Computed values

| Formula | Space group | Case | Theory | Remark | Result | measured |
|---|---|---|---|---|---|---|
| Al1 Ga1 In1 N3 | P3m1 | - | PET-OMat-S (machine-learned potential) | - | bulk modulus 152 GPa | - |
| Cs1 O3 Sb1 | Pm-3m | - | WC | - | calculated gap between filled and empty levels 0.000 eV | - |
| Co1 Cu1 | P63/mmc | (10-10) surface plane, 4.3 Å film | GGA-PBEsol | - | largest spin moment on one atom 1.667 μB | - |
| Ag2 S1 | Cmcm | (010) surface plane, 14.8 Å film | HSE06@PBE | - | ionization energy 6.29 eV | - |
| Cu2Al3 | - | (010) film, about 9 Å thick ({331} on the underlying cubic axes), with In for the outermost Al | GGA-PBEsol | - | mean distance to the nearest neighbour 2.546 Å; height between the outermost atoms 8.613 Å; distance from a replaced site to the nearest atom of the rest of the film 2.716 Å | - |
| ordered GaSb0.25P0.75 | P-43m | - | GGA-PBEsol | - | volume 22.0 Å³/atom | - |
| Co2 Ir1 | Immm | (100) surface plane, 3.9 Å film | GGA-PBE | doubtful | work function 4.55 eV | - |
| K2 Nb1 O6 Sb1 | Pmm2 | point defect Sr_K, 1 in 8 | r²SCAN+D3(BJ)-ATM+SOC | doubtful: it includes the strain energy of another functional's geometry | substitution energy -2.72 eV | - |
| zinc-blende Si0.5Sn0.5 | - | - | r²SCAN | - | calculated widest gap near the Fermi level 0.818 eV; calculated gap between filled and empty levels 0.818 eV | - |
| ordered Sn0.5Ge0.5S2 | I41/a | ultrathin sheet, 2 layers | PBE+D3(BJ) | - | mean electron effective mass 0.26 m_e | - |
| Ge1 O7 Sc2 Si1 | Cm | - | SevenNet-l3i5 (machine-learned potential) | - | transverse speed of sound in a polycrystal 4.010 km/s; elastic Debye temperature 578.8 K | - |
| Pt1 S2 Se4 Sn2 | Cm | - | PBE+D3(BJ) | - | mean spacing of the layers 5.646 Å | - |
| LiNbO3-type ZnGeO3 | - | (11-20) surface plane, 10.1 Å film | PET-OMAD-S (machine-learned potential) | - | surface energy 1.19 J/m2 | - |
| AlB2-type NbB2 | P6/mmm | - | r²SCAN | - | lattice constant a 3.100 Å; lattice constant c 3.327 Å | a = 3.09, c = 3.31 Å (C32) |
| Be1 S4 Zn3 | R3m | point defect V_Zn⁰ (site 2 of 3), 32-atom cell | WC | - | calculated widest gap near the Fermi level 2.456 eV; calculated gap between filled and empty levels 0.000 eV | - |
| double perovskite LiLa2TaO6 | - | (010) surface plane, 11.5 Å film | vdW-DF-cx | - | ionization energy 5.54 eV | - |
| ordered Si0.5Ge0.25Sn0.25 | R3m | (11-20) surface plane, 8.2 Å film, hydrogen-capped | GGA-PBEsol | - | electron affinity 3.54 eV | - |
| trigonal In2S3 | P-3m1 | ultrathin sheet, 2 layers | vdW-DF-cx | - | calculated smallest direct gap 0.912 eV | bulk In2S3 (β, I41/amd): smallest direct gap = 2.0 eV (300 K, optical) |
| FePt2Ni | P4/mmm | (110) surface, 7.7 Å film | GGA-PBE | - | surface energy 2.06 J/m2 | - |
| Al3 Cu1 | P4/mmm | (110) surface plane, 3.9 Å film | GGA-PBEsol | - | work function 4.49 eV | - |
| 10H-PbI2 | P3m1 | sheet, 2 layers | GGA-PBEsol | - | electron affinity 3.99 eV | - |
| Al4 Cd1 Mg1 O8 | F-43m | - | LDA | - | formation energy -3.11 eV/atom | - |
| As2 Ga1 In2 Sb1 | P3m1 | point defect V_Sb⁰, 24-atom cell | GGA-PBEsol | - | density of states within about 0.4 eV of the Fermi level 0.187 states/eV per atom | - |
| Al1 Ga1 S3 | R3c | - | PET-OMat-S (machine-learned potential) | - | shear modulus (Hill average) 37.67 GPa; Young's modulus (Hill average) 99.09 GPa; elastic constant C11 154.0 GPa; elastic constant C12 69.48 GPa; elastic constant C13 50.97 GPa; elastic constant C33 154.1 GPa | - |
| Nb1 S2 Se2 W1 | P3m1 | point defect Sb_Se (next to 3 Nb), 25% Sb | LDA | - | density of states within about 0.4 eV of the Fermi level 0.344 states/eV per atom | - |
| O4 Si1 Ti1 | P321 | - | PBE0 | - | calculated widest gap near the Fermi level 6.127 eV; calculated gap between filled and empty levels 6.127 eV | - |
| Cu3 Se4 Ta1 | P-43m | point defect Te_Se, 1 in 16 | HSE06 | - | calculated widest gap near the Fermi level 2.301 eV; calculated gap between filled and empty levels 2.301 eV | undoped Cu3 Se4 Ta1 (P-43m): band gap = 2.43 eV (powder, optical absorption) |
| ordered AlP0.5As0.5 | P-4m2 | - | LDA | - | calculated widest gap near the Fermi level 1.466 eV; calculated gap between filled and empty levels 1.466 eV | - |
| Ga1 In2 S1 Se2 | Cm | ultrathin sheet, 1 layer | PBE+D3 | doubtful | ionization energy 5.94 eV | - |
| Mo5 W2 | - | film, in (0001) orientation,, about 13 Å thick ({111} on the underlying cubic axes), with Nb for the outermost Mo | GGA-PBEsol | - | density of states within about 0.2 eV of the Fermi level 0.861 states/eV per atom | - |
| B4 Nb2 Sc1 V1 | Amm2 | (010) surface plane, 5.0 Å film | RPBE | doubtful: it includes the strain energy of another functional's geometry | surface energy 3.14 J/m2 | - |
| Sb6SeTe8 | P1 | neutral Sb vacancy (site 1 of 6), 30-atom cell | HSE06 | doubtful | net spin moment of the cell 0.007 μB; largest spin moment on one atom 0.003 μB | - |